Computed values

tetragonal zirconium(IV) oxide (ZrO2) (P4_2/nmc) by DFT (LDA) -> V/N 10.8 Å³/atom; vs experiment: volume = 11.13 Å³/atom (diffraction)